DFT-PBE run on A15 Cr3Si, [110], [001] shear strain component = +4.5% finished: calculated bandgap energy = 0.0 eV [experimental value: unstrained Cr3Si (A15, Pm-3n): band gap = 0 eV (metallic, no gap)]
DFT-PBE run on PbTe2Zn, 2D slab, biaxial strain ε_∥ = -0.5% finished: calculated bandgap energy = 1.3 eV
HSE03 run on Cu4S4Ti [I-42m] finished: calculated bandgap energy = 2.2 eV
WC run on cubic perovskite BaO3Ti, -3% biaxial strain in (111), no Poisson relaxation finished: calculated bandgap energy = 1.8 eV [experimental value: unstrained BaO3Ti (Pm-3m): band gap = 3.41 eV (thermal gap from high-temperature equilibrium conductivity (above 600 C), conductivity minimum vs PO2)]
HSE06@PBE run on ordered Ge0.5Si2.5N4 [Pm], (100) in-plane biaxial strain of -0.75% finished: calculated bandgap energy = 5.8 eV
B3LYP run on marcasite-type RuSb2 finished: calculated bandgap energy = 1.1 eV [experimental value: band gap = 0.29 eV (orthorhombic marcasite-type, single crystal, electrical resistivity)]
hybrid DFT (HSE06) run on GaAl2B3N6 [P-6m2] finished: calculated bandgap energy = 2.2 eV
DFT-PBE run on HfZrC2 [R-3m], +1.5% shear strain between [1-100] and [0001] finished: calculated bandgap energy = 0.0 eV
hybrid DFT (HSE06) run on LaO6ScY2 [R3], using the LaScBi2O6 cell parameters finished: calculated bandgap energy = 5.4 eV
DFT-PBEsol run on HfZrSn2Se8, sheet, +3% biaxial strain in its plane finished: calculated bandgap energy = 0.0 eV
DFT-PBEsol run on B2 CoHf [Pm-3m], under an applied pressure of 4 GPa (remark: not the ground state) finished: calculated bandgap energy = 0.0 eV
SCAN run on AlLa2MnO6 [P4/mmm], under an applied pressure of 16 GPa finished: calculated bandgap energy = 0.0 eV
hybrid DFT (HSE06) run on EuP12Ru4 [Im-3] finished: calculated bandgap energy = 0.0 eV
DFT-PBE run on α-CTa2, (0001) in-plane biaxial strain of -1% finished: calculated bandgap energy = 0.0 eV [experimental value: unstrained CTa2 (P-3m1): band gap = 0 eV (a metal, no gap)]
hybrid DFT (HSE06) run on SnGeS2 [Cc] finished: calculated bandgap energy = 1.5 eV
DFT-PBE run on ordered Zr0.25Ti0.75O2 [Cm], [001], [010] shear strain component = +1.5% (remark: doubtful: the cells may differ in a second way, such as a distortion that only some of them made, so their differences needn't come from the stated change) finished: calculated bandgap energy = 2.3 eV
GFN1-xTB (tight binding) run on SSeW [P-6m2], under an applied pressure of 1.5 GPa finished: calculated bandgap energy = 0.9 eV [experimental value: SSeW (P3m1): optical gap = 1.9 eV (film, 1 layer, 0 K, photoluminescence)]
DFT-PBE run on Mo5NbW [Fmm2], -1.6% [001] uniaxial strain finished: calculated bandgap energy = 0.0 eV
PBE0@PBE run on β-GaLiO2 finished: calculated bandgap energy = 5.6 eV [experimental value: band gap = 5.6 eV (orthorhombic)]
DFT-PBEsol run on Ge2Na2Se5 [Cmcm], -0.8% [010] uniaxial strain finished: calculated bandgap energy = 1.5 eV
HSE06@PBE run on Cd2PbSe4Zn [P3m1], under an applied pressure of 3 GPa finished: calculated bandgap energy = 1.8 eV
DFT (r2SCAN) run on La2O6PbTi [R-3] finished: calculated bandgap energy = 2.4 eV
DFT (LDA) run on cubic F2Hg finished: calculated bandgap energy = 0.7 eV
DFT (r2SCAN) run on ordered W0.5Mo0.5Se2, 2D slab finished: calculated bandgap energy = 1.7 eV